Comparing methods with experiment: Néel temperature

CaFe2As2 (I4/mmm)
- calculated, DFT-r2SCAN: 247 K
- measured: 173.5 K (single crystal, on heating, simultaneous with structural transition, neutron diffraction)

alpha-MnTe
- calculated, DFT-r2SCAN: 358 K
- calculated, r²SCAN linear response, Monte Carlo: 388 K
- measured: 33.54 °C, or 306.69 K (ultrasonic attenuation)

NaGdO2 (I41/amd)
- calculated, DFT-r2SCAN: 8.9 K
- measured: 2.4 K

C5H11MnNO6 (Cc)
- calculated, r²SCAN+U+rVV10: 9.3 K
- measured: 8.5 K (roughly, by magnetometry)

NaNiF3 (Pnma)
- calculated, r²SCAN+U fit to orders, Monte Carlo: 109 K
- calculated, r²SCAN linear response, Monte Carlo: 171 K
- calculated, r²SCAN+U: 109 K
- measured: 149 K (orthorhombic distorted perovskite)

TlCoF3 (Pm-3m)
- calculated, r²SCAN+U: 110 K
- calculated, r²SCAN+U fit to orders, Monte Carlo: 109 K
- measured: 94 K

CsPd2F5 (Imma)
- calculated, DFT-r2SCAN: 76 K
- measured: 38 K

rhombohedral FeF3
- calculated, r²SCAN+U: 376 K
- calculated, r²SCAN+U fit to orders, Monte Carlo: 376 K
- measured: 363 K (FeF3 type)
- measured: 362.4 K (rhombohedral, Mossbauer)
- measured: 364 K (onset of antiferromagnetism with weak ferromagnetism)
- measured: 365 K (approximate)

trirutile CoTa2O6
- calculated, r²SCAN+U: 0.82 K
- measured: 6.6 K

rutile-type VF2
- calculated, r²SCAN+U: 4.1 K
- measured: 7 K (rutile, helimagnetic ordering)

Na2Ni3(PO4)2(OH)2 (C2/m)
- calculated, r²SCAN+U: 20 K
- measured: 33.4 K

EuRh2As2 (I4/mmm)
- calculated, r²SCAN+U: 103 K
- measured: 47 K (for Eu, of the Eu moments, by magnetic susceptibility, on a single crystal)

LuCrO3 (Pnma)
- calculated, r²SCAN+U: 49 K
- measured: 112 K (Cr sublattice)
- measured: 111 K
- measured: 112.6 K (by AC magnetic susceptibility, on a polycrystal)

MnPSe3 (R-3)
- calculated, DFT-r2SCAN: 98 K
- measured: 74 K (by neutron scattering)

GdScO3 (Pnma)
- calculated, DFT-r2SCAN: 4.7 K
- measured: 2.6 K (by magnetisation and heat capacity, on a single crystal)

Sr2CuO2Cl2 (I4/mmm)
- calculated, r²SCAN linear response, Monte Carlo: 202 K
- calculated, DFT-r2SCAN: 197 K
- measured: 256 K (by neutron scattering)